DFT results

AgAu<sub>2</sub>Pt (space group F-43m) | RPBE | cell volume per atom 18.0 Å^3/atom
In<sub>2</sub>GaSb<sub>3</sub> (space group I-4m2) | PET-MAD-S 1.6 (machine-learned potential) | cell volume per atom 32.9 Å^3/atom
rock-salt MgSe (space group Fm-3m) | PET-OMat-S+D3(BJ) (machine-learned potential) | cell volume per atom 20.0 Å^3/atom
zinc-blende AlP (space group F-43m), -0.8% biaxial strain in the (111) plane | PBE | cell volume per atom 20.6 Å^3/atom
MoAg (space group Cmmm) | PET-OMat-S (machine-learned potential) | cell volume per atom 16.4 Å^3/atom
Hg<sub>5</sub>S<sub>3</sub>SeTe (space group R3m) | PBEsol | cell volume per atom 27.9 Å^3/atom
zinc metasilicate (space group C2/m), +2% uniaxial strain along [010] | rigid-ion Morse (force field) (remark: doubtful: it relaxed to a cell whose proportions differ from the given one's by over 8%) | cell volume per atom 10.8 Å^3/atom [measured: unstrained ZnSiO3 (C2/c): volume 11.05 Å³/atom (diffraction)]
Nb<sub>2</sub>SnO<sub>6</sub> (space group P-3m1), at 4 GPa | r2SCAN | cell volume per atom 11.2 Å^3/atom [measured: Nb2SnO6 (C2/c) at ambient pressure: volume 12.87 Å³/atom (diffraction)]